{"compound": "Al₂Te₃", "space_group": "P3̄m1", "system": "under uniaxial strain of +2.4% in the [112̄0] direction", "method": "PBE+D3(BJ)", "lattice constant a [Å]": 3.982, "c-axis length [Å]": 9.605, "ρ [g/cm3]": 5.415, "average nearest-neighbor distance [Å]": 2.730, "distance from aluminum to the closest atom in its first coordination shell [Å]": 2.682, "largest Al–ligand distance in the first coordination shell [Å]": 2.981, "experimental value": "unstrained Al2Te3 (phase not stated): density 4.54 g/cm³"}
{"compound": "ordered Ga₀.₈Al₀.₂P", "space_group": "R3m", "system": "+6.75% shear, axes [112̄0] and [11̄00]", "method": "vdW-DF-C09", "orientationally averaged effective hole mass (harmonic average) [m_e]": 0.223, "strain energy per atom [meV per atom]": 15.64, "shear component of the stress tensor [GPa]": 3.577}
{"compound": "Hf₂N₂S", "space_group": "P6₃/mmc", "method": "PBE", "G_Hill [GPa]": 72.05, "E_Hill [GPa]": 189.4, "single-crystal elastic constant C11 [GPa]": 281.8, "single-crystal elastic constant C12 [GPa]": 159.8, "single-crystal elastic constant C13 [GPa]": 99.23}
{"compound": "Ga₂CaSe₄", "space_group": "I4̄", "method": "PW91", "Debye temperature (elastic) [K]": 192.2}
{"compound": "LiPd2Sb", "space_group": "Fm-3m", "method": "rev-vdW-DF2", "volume [Å³/atom]": 16.5}
{"compound": "NbTa₂HfO₈", "space_group": "Imm2", "system": "-3% strain along [010], no Poisson relaxation", "method": "PBE", "near-Fermi-level density of states (DOS, window half-width ≈ 0.4 eV) [states/eV per atom]": 0.365, "strain energy per atom [meV per atom]": 16.57, "stress along the uniaxial loading direction (positive for tension) [GPa]": -14.30}
{"compound": "BiSBr", "system": "sheet, -0.75% biaxial strain in its plane", "method": "PBE", "remark": "without LO-TO splitting", "top zone-centre optical mode [cm⁻¹]": 240}
{"compound": "KLaSn2Se6", "space_group": "P4/mmm", "method": "PW91", "volume [Å³/atom]": 30.9}
{"compound": "Ge₂Ga₂Te₅", "space_group": "P3̄m1", "system": "(0001)-plane biaxial strain: -1.2%", "method": "rev-vdW-DF2", "strain perpendicular to the (0001) plane [%]": 1.174}
{"compound": "VTi₂WO₈", "space_group": "C2/m", "method": "PBE", "near-Fermi-level density of states (DOS, window half-width ≈ 0.4 eV) [states/eV per atom]": 0.464, "spin polarisation near the Fermi level [%]": 50.75, "max. atomic spin moment ms [Bohr magnetons]": 1.764}
{"compound": "Al₄In₂N₃Sb₃", "space_group": "P3m1", "system": "pressurized to 6 GPa", "method": "rVV10", "volume [Å³/atom]": 18.2}
{"compound": "La₂NP", "space_group": "R3̄m", "system": "(0001)-plane biaxial strain: -3%", "method": "PBE", "Fermi-surface average of vF [10⁵ m/s]": 3.507, "strain energy per atom [meV per atom]": 21.77, "mean in-plane normal stress in the tension-positive convention [GPa]": -5.063}
{"compound": "ordered InSe₀.₅S₀.₅", "space_group": "P6̄m2", "system": "(0001)-plane biaxial strain: +1.5%", "method": "PBE0@PBE", "computed band gap [eV]": 1.56}
{"compound": "alpha-cristobalite SiO2", "space_group": "P43212", "system": "+2% uniaxial strain along [110]", "method": "PBE", "volume [Å³/atom]": 15.5, "experimental value": "unstrained SiO2 (P41212): volume 14.40 Å³/atom (338 K, diffraction)"}
{"compound": "Bi7Br3", "space_group": "C2/m", "system": "on the lattice of Sb7Br3", "method": "PBE+D3(BJ)", "remark": "doubtful", "density of states at the Fermi level [states/eV per atom]": 0.439}
{"compound": "ordered AlP₀.₅As₀.₅", "space_group": "P3m1", "system": "(0001)-plane biaxial strain: +3.6%", "method": "LDA", "strain energy per atom [meV per atom]": 29.28, "mean in-plane normal stress in the tension-positive convention [GPa]": 5.840}
{"compound": "PbCaZr2O6", "space_group": "P4/mmm", "method": "r2SCAN+rVV10", "formation enthalpy [eV per atom]": -3.08}
{"compound": "Sr5NiSn3O12", "space_group": "P31m", "method": "PBE+U", "max. atomic spin moment ms [Bohr magnetons]": 1.690}
{"compound": "WC-type NbN", "space_group": "P-6m2", "method": "PBEsol", "c-axis resistivity–mean free path product [10⁻¹⁶ Ω m²]": 78.79}
{"compound": "RbLiTa2O6", "space_group": "Amm2", "method": "MACE-MPA-0 (machine-learned potential)", "volume [Å³/atom]": 13.2}
{"compound": "W₃NbS₄Se₄", "space_group": "Pm", "system": "under uniaxial strain of -1.5% in the [010] direction", "method": "GFN1-xTB (tight binding)", "volume [Å³/atom]": 17.4}
{"compound": "Co₆MgP₄", "space_group": "P6̄m2", "system": "under uniaxial strain of +2% in the [0001] direction", "method": "PBEsol", "computed band gap [eV]": 0.00}
{"compound": "NaAs", "space_group": "P4/mmm", "method": "PBE+D3", "min. optical phonon freq. at Γ (imag. as negative) [cm⁻¹]": 137.8}
{"compound": "ordered In₀.₅Ga₀.₅As", "space_group": "P3m1", "method": "PBE", "volume [Å³/atom]": 26.9}
{"compound": "TaTiCSi", "space_group": "R3m", "method": "r²SCAN", "volume [Å³/atom]": 13.5}
{"compound": "Ge₂SbGaTe₅", "space_group": "P3m1", "method": "PBEsol", "near-Fermi-level density of states (DOS, window half-width ≈ 0.2 eV) [states/eV per atom]": 0.280}
{"compound": "PdN₂", "space_group": "I4₁/amd", "method": "PBE", "near-Fermi-level density of states (DOS, window half-width ≈ 0.2 eV) [states/eV per atom]": 0.873}
{"compound": "AgAsSe2", "space_group": "P3m1", "method": "PBEsol", "computed band gap [eV]": 0.39, "experimental value": "AgAsSe2 (rocksalt (B1), Fm-3m): band gap 0.9 eV"}
{"compound": "YAg5", "space_group": "P6/mmm", "method": "MACE-MPA-0 (machine-learned potential)", "formation enthalpy [eV per atom]": -0.11}
{"compound": "TiSi₂N₄", "space_group": "I4̄2d", "method": "LDA", "volume [Å³/atom]": 10.3}
{"compound": "NbTaO₅", "space_group": "Pmc2₁", "system": "(001)-plane biaxial strain: -2.25%", "method": "r²SCAN", "remark": "doubtful", "orientationally averaged effective hole mass (harmonic average) [m_e]": 4.287}
{"compound": "AlSr₂SbO₆", "space_group": "Fm3̄m", "method": "GW (G₀W₀@PBE)", "computed band gap [eV]": 3.85}